Computed values

cubic yttrium oxide (space group No. 206) / r2SCAN+rVV10 / longitudinal sound speed cl: 6.89 km s⁻¹ / transverse elastic wave velocity: 3.61 km s⁻¹ / Debye temperature (ΘD): 489 K [experiment: longitudinal speed of sound 6.88 km/s (at room temperature, by a pulse-echo method, on a polycrystal), transverse speed of sound 3.712 km/s (polycrystal, 99.7% dense, ultrasonic), Debye temperature 460 K (bixbyite)]
bismuth oxyiodate (BiO(IO₃)) (space group No. 29) / SCAN / ΔHf: -0.77 eV per atom